Formula & Space group & Case & Theory & Remark & Result & experimental value \\
\hline
rhombohedral Ni₃C & - & - & DFT (LDA) & - & electronic density of states near the Fermi level (within about 0.2 eV) 0.662 states/eV per atom & - \\
Sc₂FeZn₄Ge₂ & I4/mmm & - & HISS & - & net magnetization 0.31 μB/atom & - \\
CoNi₅Te₈ & F4̄3m & - & hybrid DFT (HSE06) & - & electronic density of states near the Fermi level (within about 0.4 eV) 0.427 states/eV per atom & - \\
Mg₃Cd₂Zn₃O₈ & Cm & at 12 GPa & DFT (r2SCAN) & - & computed electronic band gap 1.04 eV & - \\
Ta₄MoSSe₉ & R3m & -1.2% biaxial strain in the (0001) plane & rVV10 & - & electronic density of states near the Fermi level (within about 0.4 eV) 0.551 states/eV per atom; energy difference ΔE with respect to the unstrained lattice 4.049 meV per atom; avg. in-plane stress (+ = tension) -2.438 GPa & - \\
MgSnO₃ & P4mm & - & GW (G₀W₀@PBE) & - & computed electronic band gap 2.61 eV & MgSnO3 (phase not stated): optical gap 3.38 eV (film, direct allowed, spray-deposited from 1:1 Mg:Sn solution, annealed at 500 C, Tauc plot) \\
Mg₄Rh₂PtAu & R3̄m & +1% biaxial strain in the (0001) plane & PBEsol+DMFT & - & largest long-lived d-shell local moment in the paramagnetic state 0.027 μB; largest unscreened (instantaneous) d-shell local moment 0.962 μB; effective mass enhancement 1.046 & - \\
Sn₂Si₄C₃Ge₃ & Pmm2 & +2% biaxial strain in the (010) plane & MACE-MPA-0 (machine-learned potential) & - & energy difference ΔE with respect to the unstrained lattice 6.914 meV per atom; avg. in-plane stress (+ = tension) 3.113 GPa & - \\
CdCoO₂ & P4/nmm & - & DFT (LDA) & not the ground state & formation energy -0.89 eV/atom & - \\
BaAl₂HfO₆ & P4/mmm & - & DFT (r2SCAN) & - & computed electronic band gap 2.50 eV & - \\
Mo₂WTe₆ & C2/m & - & rev-vdW-DF2 & - & ρ 8.028 g/cc; nearest-neighbor distance averaged over all atoms 2.712 Å; unit-cell parameter a 17.50 Å; b-axis lattice constant 3.515 Å; lattice parameter c 8.161 Å; cell angle beta (conventional cell) 109.9 ° & - \\
Cs₂AgCoCl₆ & P3̄m1 & on the lattice of Rb2AgCoCl6 & DFT (r2SCAN) & - & isotropic shear modulus μ (Hill approximation) 6.10 GPa; isotropic Young's modulus in the Voigt–Reuss–Hill (VRH) scheme 16.18 GPa; single-crystal elastic constant C11 39.19 GPa; single-crystal elastic constant C12 12.93 GPa; single-crystal elastic constant C13 0.88 GPa & - \\
ZrNbPt12Sb2 & I4/mmm & - & DFT-PBEsol & - & electronic density of states near the Fermi level (within about 0.4 eV) 0.626 states/eV per atom; isotropic shear modulus μ (Hill approximation) 63.41 GPa; isotropic Young's modulus in the Voigt–Reuss–Hill (VRH) scheme 174.3 GPa; single-crystal elastic constant C11 291.9 GPa; single-crystal elastic constant C12 196.5 GPa; single-crystal elastic constant C13 195.6 GPa & - \\
NbIr & Pmma & - & DFT (r2SCAN) & - & formation energy -0.60 eV/atom & - \\
rock-salt SnTe & - & -1.6% uniaxial strain along [001] & HSE12 & - & computed direct gap Eg,dir 0.237 eV; energy difference ΔE with respect to the unstrained lattice 3.531 meV per atom; uniaxial stress σ (positive in tension) -2.806 GPa & unstrained SnTe (NaCl type, Fm-3m): band gap 0.18 eV (at L) \\
beta-MnO₂ & P4₂/mnm & - & PET-OMat-S (machine-learned potential) & - & cell volume per atom 9.8 Å3/atom & volume 9.24 Å³/atom (diffraction) \\
Ta₂OsIr₂NiZn₂ & C2 & - & DFT (r2SCAN) & - & electronic density of states near the Fermi level (within about 0.4 eV) 0.399 states/eV per atom & - \\
MoSi4C5 & R3m & -0.5% biaxial strain in the (0001) plane & DFT-PBEsol & - & computed electronic band gap 0.00 eV & - \\
ordered MgSb₀.₅As₁.₅ & Cmc2₁ & at 2 GPa & hybrid DFT (HSE06) & - & maximum distance from Sb to its first-shell neighbors 2.627 Å; relative volume variation -3.667 % & - \\
Mo2SSeTe2 & P3m1 & - & evGW0@PBEsol & - & computed electronic band gap 0.68 eV & - \\
alpha-Ga2O3 & R-3c & - & GFN1-xTB (tight binding) & - & cell volume per atom 10.4 Å3/atom & Ga2O3 (C2/m): volume 10.44 Å³/atom (273 K, diffraction) \\
MgCdMo₂O₈ & P2 & - & DFT (r2SCAN) & doubtful & mh* (harmonic average over directions) 3.201 m₀ & - \\
LiRuO₃ & R3̄c & - & SevenNet-l3i5 (machine-learned potential) & - & B0 172 GPa & - \\
ordered W₀.₇₅Mo₀.₂₅O₃ & I4mm & - & hybrid DFT (HSE06) & - & computed electronic band gap 1.46 eV & - \\